Calculated properties

When AlBN₂ in P-4m2 (+2% (001) biaxial strain) is calculated with rSCAN, the volume is 8.2 Å³ per atom.
We ran DFT (PBEsol) on MgNbSb in P4/nmm and found that its lowest optical phonon at the zone centre (negative if imaginary) is 59.08 cm⁻¹.
We ran DFT (r2SCAN) on Sr₃CaS₂O₂ in P4/mmm and found that its hole mass (harmonic mean over directions) is 0.892 m_e and its highest zone-centre vibration of the computed cell is 328.8 cm⁻¹.
We ran DFT (PBEsol) on LiH in R3m (-4.5% biaxial strain in the (0001) plane, other dimensions held) and found that its energy relative to the unstrained cell is 12.41 meV/atom and its mean in-plane stress, positive in tension is -6.003 GPa.
Experiment gives Zr2Ni (I4/mcm) a density of 7.234 g/cm³ (single crystal, 293 K) and a = 6.509, c = 5.259 Å (303 K, powder XRD). We ran DFT (r2SCAN) on C16 Zr2Ni in I4/mcm and found that its density is 7.296 g/cm³, its mean distance to the nearest neighbour is 2.707 Å, its lattice constant a is 6.473 Å, its lattice constant c is 5.240 Å and its mean distance from the Ni site to its 10 nearest neighbours is 2.725 Å.
When MgZr₂C in R3m is calculated with DFT (PBEsol), the density of states within about 0.2 eV of the Fermi level is 0.690 states/eV per atom, the mean Fermi velocity is 2.934 10⁵ m/s, the shear modulus (Hill average) is 24.65 GPa, the Young's modulus (Hill average) is 67.84 GPa, the elastic constant C11 is 200.7 GPa and the elastic constant C12 is 73.92 GPa.
We ran DFT (r2SCAN) on ScPtPdIn in F-43m and found that its volume is 17.4 Å³ per atom.
When Cs₂AgBr in R3m is calculated with TASK, the mean electron effective mass is 0.87 electron masses.